| Formula | Space group | System | Method | Volume [Å3/atom] | measured |
|---|---|---|---|---|---|
| tetragonal AlHf$_{2}$NbO$_{8}$ | I$\bar{4}$m2 | - | SevenNet-l3i5 (machine-learned potential) | 12.3 | - |
| trigonal Mg$_{2}$Hg$_{4}$SSe$_{5}$ | P3m1 | - | WC | 27.5 | - |
| ZrPtNi3Pd | R3m | - | EAM (force field) | 13.8 | - |
| Bi2Au2Sn | P3m1 | - | r2SCAN | 26.6 | - |
| orthorhombic ZrMoSi | Pnma | (100)-plane biaxial strain: +2% | r2SCAN | 17.3 | - |
| cubic ZnS (zinc monosulfide) | Pm$\bar{3}$m | - | PBEsol | 15.4 | ZnS (8-layer polytype, P63mc): volume = 19.71 Å³/atom (diffraction) |
| BaSr4La4 | I4/mmm | - | SevenNet-l3i5 (machine-learned potential) | 45.8 | - |
| trigonal RuCoAg$_{2}$Al$_{6}$ | P3m1 | - | HSEsol+SOC | 15.5 | - |
| Hf5C4P | Immm | - | GAM | 13.3 | - |
| simple cubic elemental silicon | - | relaxed from Pm-3m | rev-vdW-DF2 | 16.3 | Si (Fd-3m): volume = 20.02 Å³/atom (298 K, diffraction) |
| InAl4PAs4 | R3m | - | PBEsol | 23.4 | - |
| Rh8Cu | I4/mmm | at 16 GPa | r2SCAN | 12.9 | - |
| cubic Si$_{3}$Sn | Fm$\bar{3}$m | - | r2SCAN | 17.9 | - |
| rhombohedral Ta$_{2}$CrMn$_{3}$ | R$\bar{3}$m | 120° magnetic order | PBEsol | 12.9 | - |
| Zr2TiCo3Cu6 | Fmmm | - | PET-OMat-S (machine-learned potential) | 13.3 | - |
| monoclinic Y$_{4}$SeTe$_{5}$ | C2/m | (010)-plane biaxial strain: -2.4% | r2SCAN | 32.9 | - |